Na2NiS2 (space group Ibam) | rMS-RPBEl (remark: not the ground state) | magnetic moment per atom 0.4 μB/atom
VSnTiS6 (space group Cm, No. 8) | rev-vdW-DF2 | magnetic moment per atom 0.1 μB/atom
V5Te4 (space group I4/m), at 1.5 GPa | HSE06 (remark: doubtful) | magnetic moment per atom 1.0 μB/atom
TiCo6Pt5 (space group Cmmm, No. 65), in the unit cell of TiCo6Al5 | PBEsol | magnetic moment per atom 0.7 μB/atom
Ti2VSSe5 (space group P3m1), +1.5% shear strain between [11-20] and [1-100] | rev-vdW-DF2 | magnetic moment per atom 0.1 μB/atom
FeCoPb (space group P63/mmc, No. 194) | r2SCAN | magnetic moment per atom 1.4 μB/atom
Fe2Ni3Ge (space group P-3m1), at 4.5 GPa | PBEsol | magnetic moment per atom 0.9 μB/atom
PuIn3 (space group P4/mmm, No. 123), (001) in-plane biaxial strain of +2.4%, no out-of-plane cell relaxation | HSE06 (remark: not the ground state) | magnetic moment per atom 0.0 μB/atom
FeMnAl2 (space group P4/mmm, No. 123) | r2SCAN (remark: doubtful: it relaxed to a cell whose proportions differ from the given one's by over 8%) | magnetic moment per atom 1.4 μB/atom; vs expt.: FeMnAl2 (alloy, Pm-3m): saturation moment per atom = 0.4725 μB (5 K, vibrating sample magnetometry)
Ir2CoPdSi2 (space group P3m1, No. 156) | HSE06 | magnetic moment per atom 0.3 μB/atom
γ-MnS (space group P63mc, No. 186), at 1.5 gigapascals | PBEsol (remark: not the ground state) | magnetic moment per atom 2.4 μB/atom
Mn3Pt2Fe3 (space group R-3m, No. 166), at 4.5 gigapascals | r2SCAN (remark: not the ground state) | magnetic moment per atom 2.6 μB/atom
MnFe2Sn (space group P4/mmm, No. 123) | PBEsol (remark: doubtful) | magnetic moment per atom 0.3 μB/atom; vs expt.: MnFe2Sn (P63/mmc): saturation moment per atom = 1.468 μB (polycrystal, 10 K)
Mg3CoO6 (space group R-3), on the lattice of Mg3IrO6 | r2SCAN | magnetic moment per atom 0.3 μB/atom
CoFeBi2O8 (space group Cmmm, No. 65), (100) in-plane biaxial strain of +2.25%, no out-of-plane cell relaxation | r2SCAN | magnetic moment per atom 0.4 μB/atom
HfMn2Ni9 (space group P4/mmm, No. 123), under uniaxial strain of -0.75% in the [100] direction | r2SCAN+rVV10 | magnetic moment per atom 0.9 μB/atom